Computed values

According to optB86b-vdW, Sb15IF48 (space group No. 8) has a magnetic moment of 0.00 Bohr magnetons per atom.
According to r2SCAN+U, GaCrMo2O8 (space group No. 35) has an enthalpy of formation of -2.10 eV per atom.
At the HSE06 level, GaSbO3 (space group No. 148) shows a calculated band gap of 4.07 eV.
According to r2SCANh, Ag16Al16GeTe7S24 (space group P2) has a calculated band gap of 1.16 eV.
At the r2SCAN level, AlTeI(010) (space group No. 62) shows a VBM depth below vacuum of 6.21 eV.
According to HSE06, Mg2Cd3Se5 (space group I-4m2) has a calculated band gap of 2.25 eV.
According to r2SCAN+rVV10, Cs2Cu2SnSe4 (space group No. 72) has a magnetic moment of 0.00 Bohr magnetons per atom.
According to r2SCAN+rVV10, LiNbSeS (space group No. 160) has an enthalpy of formation of -1.37 eV per atom.
At the r2SCAN level, LuNiGe (space group No. 62) shows an enthalpy of formation of -0.83 eV per atom.
At the r2SCAN level, TlMo(PO4)3(01-12) (space group No. 148) (remark: perhaps lowered by a distortion) shows a surface energy γ of 0.71 J/m².
According to r2SCAN, LiV3O8 (space group No. 11) has a calculated band gap of 1.89 eV.
According to r2SCAN, Reuss's bound at 300 K, pseudobrookite MgTi2O5 has a r2SCAN Reuss-averaged bulk modulus at 300 K of 168.9 GPa. In the lab, it shows a bulk modulus of 158 GPa (karrooite (pseudobrookite type), disordered cations, K' fixed at 4, high-pressure X-ray diffraction).
According to r2SCAN, La24OTe45I (space group Cm) has a mass per unit volume of 6.56 g/cc, a formation energy with respect to competing phases of 50 meV per atom, a cohesive energy of 4.48 eV per atom and a density of states at the Fermi level of 0.14 per eV per atom.
According to HSE06, orthorhombic-I ZrO2 (space group No. 61) has a calculated smallest direct gap of 5.17 eV. Experiment gives ZrO2 (monoclinic, P21/c) a smallest direct gap of 5.3 eV (electron energy loss spectroscopy).
According to r2SCAN, YPd(410) (space group No. 62) has a vacuum work function of 3.36 eV.
At the HSE06 level, CdZn2BeTe4 (space group No. 121) shows a calculated band gap of 2.52 eV.